Simulation summary

monoclinic V<sub>2</sub>Mo<sub>2</sub>O<sub>11</sub> (P2<sub>1</sub>/m) | r²SCAN+U | magnetic moment 0.00 μB/atom
trigonal Pb<sub>2</sub>GeTeSe<sub>2</sub> (P3m1) | r²SCAN+rVV10 | magnetic moment 0.00 μB/atom
Y3AlO6 (Cmc21), (100) surface | the study of adsorption in HSE06 (starting from r²SCAN's structures) | HSE06 adsorption energy of F -0.312 eV
triclinic C<sub>5</sub>H<sub>4</sub>O<sub>2</sub>N<sub>4</sub> (P-1), B<sub>C</sub> | r²SCAN+rVV10, against HSE06's band edges | deepest defect transition level, from the nearer of the VBM and CBM 1.15 eV | donor CTL below the CB minimum 2.06 eV | depth of the impurity acceptor level above the top of the valence band 2.01 eV
orthorhombic Sr<sub>4</sub>(CN<sub>2</sub>)N<sub>2</sub> (Pnma) | r2SCAN | CB to CB+1 separation ΔE at the CBM k-point 0.47 eV | smallest energy separation to the next band among states near the valence band maximum 0.00 eV | m<sub>h</sub>* along the lightest direction 2.24 m_0 | m<sub>h</sub>* along the heaviest direction 38.68 m_0 | energy separation between the VBM and the opposite-spin valence band edge 0.00 eV | splitting between the top two valence bands at the VBM 0.00 eV
wurtzite-stannite Cu2HgGeS4 (Pmn21), interstitial Ag | a hydrogen-like model (on r²SCAN's band mass) (remark: a hydrogen-like estimate) | donor CTL below the CB minimum 0.01 eV | deepest defect transition level, from the nearer of the VBM and CBM 0.01 eV
orthorhombic NaAlP<sub>2</sub>S<sub>6</sub> (Fdd2), (100) face | r2SCAN (remark: perhaps lowered by a distortion) | γ<sub>surf</sub> 0.23 J/m²
V2C (Pbcn) | LDA | E<sub>form</sub> -0.54 eV/atom; vs measured: V2C (β, hexagonal, P63/mmc): formation enthalpy -147.4 kJ/mol (298 K)
BiGaO3 (Pcca) | r²SCAN+rVV10 | magnetic moment 0.00 μB/atom
monoclinic HfTeO<sub>5</sub> (P2<sub>1</sub>/c) | r2SCAN | magnetic moment 0.00 μB/atom
triclinic Na<sub>3</sub>LiWO<sub>5</sub> (P-1) | an optimally tuned hybrid (PBE-based, with a spin-orbit correction) | calculated difference between the minimum direct gap and the fundamental gap with the optimally tuned hybrid functional 0.00 eV
trigonal NaY<sub>2</sub>NS<sub>2</sub> (P-3m1) | r2SCAN | magnetic moment 0.00 μB/atom
monoclinic Sc<sub>4</sub>Al<sub>2</sub>O<sub>9</sub> (P2<sub>1</sub>/c) | HSE06 | calculated band-gap energy 6.23 eV
orthorhombic GaAl<sub>2</sub>N<sub>3</sub> (Cmc2<sub>1</sub>) | HSE06 | calculated band-gap energy 4.80 eV; vs measured: GaAl2N3 (alloy, P63mc): band gap 4.87 eV (film, optical transmittance and reflectance)
Mg8Hg7SnO16 (C2/m) | r2SCAN | clamped-ion permittivity ε<sub>∞</sub> computed with the r2SCAN functional 9.42
orthorhombic MgGa<sub>2</sub>SiN<sub>4</sub> (Pmn2<sub>1</sub>) | derived from a search for surface states (r²SCAN) (remark: may differ on a face or cut of like energy) | semilocal E<sub>g</sub>(surface)/E<sub>g</sub>(bulk) 80 %
trigonal ZrSnSe<sub>4</sub> (P-3m1) | DD-RSH-CAM with spin-orbit coupling | calculated DD-RSH-CAM direct–fundamental gap difference E<sub>g</sub>,dir − E<sub>g</sub> 0.82 eV
tetragonal Li<sub>2</sub>SrGeS<sub>4</sub> (I-42m) | r2SCAN | E<sub>form</sub> -1.44 eV/atom
orthorhombic Ca<sub>4</sub>Zr<sub>3</sub>O<sub>10</sub> (Pbca) | r2SCAN | calculated band-gap energy 4.60 eV
Hf2Pd3Zn (P4mm) | r2SCAN | G 57 GPa | tensile modulus 152 GPa
orthorhombic Ba<sub>2</sub>BiInSe<sub>5</sub> (Cmc2<sub>1</sub>) | HSE06 | volume per atom 30.9 Å³ per atom; vs measured: volume 30.29 Å³/atom (293 K, diffraction)
hexagonal molybdenum monoarsenide (MoAs) (P-6m2) | r²SCAN+rVV10 | E<sub>form</sub> -0.29 eV/atom
orthorhombic MgNiSnO<sub>4</sub> (Imma) | r2SCAN | ρ 5.52 g/cm³ | energy above the convex hull of competing phases 19 meV atom⁻¹ | cohesive energy per atom 4.95 eV/atom
BeGa2Te4 (I-4) | r²SCAN+rVV10 | E<sub>form</sub> -0.41 eV/atom
Sc3Si (Pm-3m) | r2SCAN | volume per atom 20.4 Å³ per atom
hexagonal ThRu<sub>3</sub>Si<sub>2</sub> (P6/mmm), (21-31) face | r²SCAN+rVV10 | γ<sub>surf</sub> 2.27 J/m²
cubic MgSn<sub>3</sub> (Pm-3m) | r²SCAN+rVV10 | magnetic moment 0.00 μB/atom
tetragonal ZrGeSb (P4/nmm) | derived from r²SCAN, and from the RPA on the lowest face (on RPBE's orbitals, with r²SCAN's relaxation) | Gb/γ<sub>s</sub> with b the interatomic spacing and γ<sub>s</sub> from the RPA 19.9
Fe4CoAl2 (R-3m), (01-15) surface | r2SCAN | γ<sub>surf</sub> 2.23 J/m²
Nb4O5 (P42/nmc) | r²SCAN+rVV10 | G 128 GPa | tensile modulus 328 GPa
orthorhombic indium monosulfide (Pnnm) | HSEsol | magnetic moment 0.00 μB/atom
cubic nickel beryllide (NiBe) (Pm-3m) | r2SCAN | formation energy E<sub>f</sub> of the most favorable swap defect between two different elements 2.04 eV